Computed values

| formula | space group | case | method | remark | result | measured |
|---|---|---|---|---|---|---|
| Ge3Si3N8 | Cc | - | r²SCAN | doubtful: it includes the strain energy of another functional's geometry | heat of formation -0.7 eV/atom | - |
| rock salt TiC | - | - | PBEsol | - | D(E) averaged from about 0.2 eV below to about 0.2 eV above EF 0.150 states/eV per atom; ⟨vF⟩ 5.640 10⁵ m/s | - |
| SnGeSeTe | Pmn2_1 | - | WC | - | calculated maximum bandgap in the neighbourhood of the Fermi energy 0.219 eV; calculated E_gap (HOMO-LUMO) 0.219 eV | - |
| AuBiAsBr | R3m | isolated sheet, 3 layers | revPBE+D3(BJ) | doubtful | electron work function 5.4 eV | - |
| CoPtNi | Imm2 | (010) surface, 3.6 Å film | PBE | - | electron spin polarization in an energy window around EF -76.92 %; maximum atom-resolved spin moment 2.063 Bohr magnetons | - |
| TiMoC2 | R-3m | (11-20) surface plane, 4.5 Å film | PBEsol | - | electron work function 4.2 eV | - |
| NiSi | Pmmn | (010) surface plane, 14.7 Å film | LDA | doubtful: it includes the strain energy of another functional's geometry | surface formation energy 2.0 J/m² | - |
| InAl2GaO6 | Cm | - | PBE | - | calculated E_gap 2.6 eV | - |
| trigonal PtBi2 | P31m | - | PBE | - | lattice parameter a 6.686 Å; c lattice constant 6.297 Å | a = 6.571, c = 6.171 Å (trigonal layered, noncentrosymmetric P31m, single crystal, single-crystal X-ray diffraction) |
| HfMoC | P3m1 | - | RPBE | - | D(E) averaged from about 0.2 eV below to about 0.2 eV above EF 0.632 states/eV per atom; ⟨vF⟩ 2.076 10⁵ m/s | - |
| Ni3IrSi4 | Pm | neutral Si on the Ni site (SiNi) (site 1 of 3), 32-atom cell, from the pure elements | r²SCAN | doubtful: it includes the strain energy of another functional's geometry | energy of formation 2.5 eV | - |
| WMoO6 | P4mm | - | LAK | doubtful: it includes the strain energy of another functional's geometry | heat of formation -2.3 eV/atom | - |
| Al2S3 | R-3c | (10-10) surface, 3.5 Å film | r²SCAN | - | valence band maximum below the vacuum level 6.6 eV | - |
| K2PtS2 | Immm | (010) surface plane, 13.7 Å film | RPBE | doubtful: it includes the strain energy of another functional's geometry | surface formation energy 0.4 J/m² | - |
| C15 ZrV2 | Fd-3m | Mo substituting for Zr, 1 in 8 | PBEsol | - | energy of substitution -0.1 eV | - |
| GaInO3 | R-3 | (10-11) surface plane, 8.6 Å film | PBE | doubtful: it includes the strain energy of another functional's geometry | surface formation energy 1.4 J/m² | - |
| ZrTiSi4 | F222 | (110) surface plane, 8.5 Å film | PBE | - | calculated E_gap 0.0 eV | - |
| CdHg4S5 | I-4m2 | (100) surface plane, 6.4 Å film | PBE | - | valence band maximum below the vacuum level 5.6 eV | - |
| Ti3CN2 | P-3m1 | - | PW91 | - | D(E) averaged from about 0.4 eV below to about 0.4 eV above EF 0.372 states/eV per atom | - |
| Heusler MnNi2Al | - | (110) surface plane, 4.0 Å film | PBEsol | - | average distance from each atom to its closest neighbor 2.416 Å; film thickness (nucleus to nucleus) 2.265 Å; minimum distance between any two atoms 2.406 Å | - |
| TaNbC2 | P-6m2 | - | SCAN | doubtful: it includes the strain energy of another functional's geometry | heat of formation -0.5 eV/atom | - |
| Ruddlesden-Popper Ba2RuO4 | - | (001) surface plane, 6.7 Å film | PBE | - | electron work function 1.8 eV | - |
| Mo2SeTe3 | P3m1 | Bi substituting for Se, 1 in 4 | PET-MAD-S 1.6 (machine-learned potential) | doubtful: it includes the strain energy of another functional's geometry | energy of substitution 1.7 eV | - |
| MgHgSe2 | R3m | (11-20) surface plane, 10.7 Å film | rVV10 | - | calculated E_gap 1.0 eV | - |
| CrAsBr | R3m | Si substituting for As (site 2 of 2), 6.25% Si | optB88-vdW+U | doubtful: the moment doesn't fit the electron count, so bands are partly filled on this k-mesh | total magnetic moment per cell 36.67 Bohr magnetons; maximum atom-resolved spin moment 3.160 Bohr magnetons | - |
| BaSrTiSnO6 | F-43m | - | r²SCAN | doubtful | directional harmonic mean hole mass ⟨1/mh*⟩⁻¹ 1.137 m₀ | - |
| Bi3SbS3Te3 | Pm | - | PBE+D3 | doubtful | directional harmonic mean hole mass ⟨1/mh*⟩⁻¹ 0.168 m₀ | - |
| Mg2Zn5O7 | R3m | Al replacing Zn (AlZn) (site 5 of 5), 1 in 15 | AM05 | doubtful | calculated maximum bandgap in the neighbourhood of the Fermi energy 0.683 eV | - |
| sphalerite-type CdTe | - | (110) surface plane, 6.8 Å film | LDA | - | surface formation energy 0.4 J/m² | - |
| Cu3Au-type MnPt3 | - | (111) surface plane, 4.5 Å film | PBE | - | average distance from each atom to its closest neighbor 2.731 Å; film thickness (nucleus to nucleus) 2.277 Å; minimum distance between any two atoms 2.724 Å | - |
| MoGeSi | I4mm | (110) surface plane, 4.6 Å film | revPBE | doubtful: it includes the strain energy of another functional's geometry | surface formation energy 1.7 J/m² | - |
| Ga4Bi3Sb | I4mm | - | PBE | - | D(E) averaged from about 0.4 eV below to about 0.4 eV above EF 0.341 states/eV per atom | - |